Calculated properties

With B3LYP, we obtain for B1 LiF a bulk modulus B of 74 GPa. Measurements on it find a bulk modulus of 67.1 GPa (NaCl structure, 298 K, adiabatic).

Calculations on cubic YB6 (Pm-3m) with LAK yield a bulk modulus B of 179 GPa. Experimentally, it has a bulk modulus of 165.9 GPa (cubic CaB6-type, 300 K, synchrotron X-ray diffraction in diamond anvil cell).

With revPBE+D3, we obtain for monoclinic Cu6Sn5 a bulk modulus B of 100 GPa. In the lab, Cu6Sn5 (C2/c) shows a bulk modulus of 84.4 GPa (ultrasonic pulse-echo).

With vdW-DF2, we obtain for L12 ScAl3 (Pm-3m) a bulk modulus B of 77 GPa. As measured, it has a bulk modulus of 99 GPa (L1_2, 298 K).